compound, symmetry, method, remark, result, experiment
cubic Al3Ga, "Pm-3m, #221", HISS, -, "Poisson's ratio (Hill) 0.419; longitudinal wave velocity of the polycrystalline aggregate 4.999 km/s; speed of sound (shear waves, polycrystal) 1.861 km/s; θD from elastic constants 248.0 K", -
cubic perovskite TlNiF3, -, DFT (r2SCAN), not the ground state, "Poisson's ratio (Hill) 0.308; longitudinal wave velocity of the polycrystalline aggregate 4.317 km/s; speed of sound (shear waves, polycrystal) 2.272 km/s; θD from elastic constants 316.3 K", -
lime (calcia), -, rev-vdW-DF2, -, "Poisson's ratio (Hill) 0.210; longitudinal wave velocity of the polycrystalline aggregate 8.053 km/s; speed of sound (shear waves, polycrystal) 4.876 km/s; θD from elastic constants 665.7 K", "Poisson's ratio = 0.212 (rock salt, 298 K, Hill average of single-crystal constants, ultrasonic pulse), longitudinal speed of sound = 8.211 km/s (rock salt, 298 K, Hill average of single-crystal constants, pulse ultrasonics), transverse speed of sound = 4.905 km/s (300 K, isotropic average from elastic moduli), Debye temperature = 648 K (from elastic constants at 80-270 K)"
SnGe, F-43m, DFT (PBEsol), -, "Poisson's ratio (Hill) 0.255; empirically estimated Vickers hardness 4.704 GPa; longitudinal wave velocity of the polycrystalline aggregate 4.123 km/s; speed of sound (shear waves, polycrystal) 2.364 km/s; θD from elastic constants 256.0 K", -
monoclinic Mn3Fe2IrSi6, "C2/m, #12", DFT (r2SCAN), doubtful, Poisson's ratio (Hill) 0.318; longitudinal wave velocity of the polycrystalline aggregate 7.149 km/s, -
NaBa2O6Br, Fm-3m, DFT (PBEsol), -, "Poisson's ratio (Hill) 0.258; longitudinal wave velocity of the polycrystalline aggregate 5.250 km/s; speed of sound (shear waves, polycrystal) 2.999 km/s; θD from elastic constants 416.2 K", -
BaYPt4, F-43m, DFT (r2SCAN), -, "Poisson's ratio (Hill) 0.350; longitudinal wave velocity of the polycrystalline aggregate 3.854 km/s; speed of sound (shear waves, polycrystal) 1.852 km/s; θD from elastic constants 228.7 K", -
orthorhombic CoRuAgCu, "Pmm2, #25", DFT (PBEsol), -, "Poisson's ratio (Hill) 0.361; longitudinal wave velocity of the polycrystalline aggregate 5.128 km/s; speed of sound (shear waves, polycrystal) 2.394 km/s; θD from elastic constants 340.1 K", -
CO2, Pa-3, optB88-vdW, -, Poisson's ratio (Hill) 0.321, Poisson's ratio = 0.26 (80 K)
cubic Li3MgO, "Pm-3m, #221", HSEsol+SOC, -, "Poisson's ratio (Hill) 0.333; longitudinal wave velocity of the polycrystalline aggregate 6.287 km/s; speed of sound (shear waves, polycrystal) 3.149 km/s; θD from elastic constants 441.8 K", -
cubic WCd6, "Fm-3m, #225", DFT (r2SCAN), -, "Poisson's ratio (Hill) 0.313; longitudinal wave velocity of the polycrystalline aggregate 3.788 km/s; speed of sound (shear waves, polycrystal) 1.976 km/s; θD from elastic constants 237.5 K", -
InSbTe2, P4/mmm, DFT (PBEsol), doubtful, "Poisson's ratio (Hill) 0.374; longitudinal wave velocity of the polycrystalline aggregate 3.233 km/s; speed of sound (shear waves, polycrystal) 1.451 km/s; θD from elastic constants 157.0 K", -
CsNa2Bi, Fm-3m, PBEsol+D3, -, "Poisson's ratio (Hill) 0.249; longitudinal wave velocity of the polycrystalline aggregate 2.525 km/s; speed of sound (shear waves, polycrystal) 1.461 km/s; θD from elastic constants 151.0 K", -
rock-salt AgCl, Fm-3m, vdW-DF2, -, "Poisson's ratio (Hill) 0.408; longitudinal wave velocity of the polycrystalline aggregate 3.503 km/s; speed of sound (shear waves, polycrystal) 1.381 km/s; θD from elastic constants 162.0 K", "Poisson's ratio = 0.41 (cerargyrite), longitudinal speed of sound = 3.114 km/s (rock salt, 295 K, Hill average of single-crystal elastic constants, ultrasonic pulse), transverse speed of sound = 1.194 km/s (rock salt, 293 K, Hill average of single-crystal constants, ultrasonic pulse), Debye temperature = 180 K (calorimetric, Debye fit near T = 0.3 theta)"
tetragonal Mn2AlGaN, "P4/mmm, #123", DFT (PBEsol), -, "Poisson's ratio (Hill) 0.311; longitudinal wave velocity of the polycrystalline aggregate 5.478 km/s; speed of sound (shear waves, polycrystal) 2.872 km/s; θD from elastic constants 423.1 K", -
cubic AlYZn2, "Fm-3m, #225", DFT (r2SCAN), -, "Poisson's ratio (Hill) 0.374; longitudinal wave velocity of the polycrystalline aggregate 4.401 km/s; speed of sound (shear waves, polycrystal) 1.975 km/s; θD from elastic constants 252.6 K", -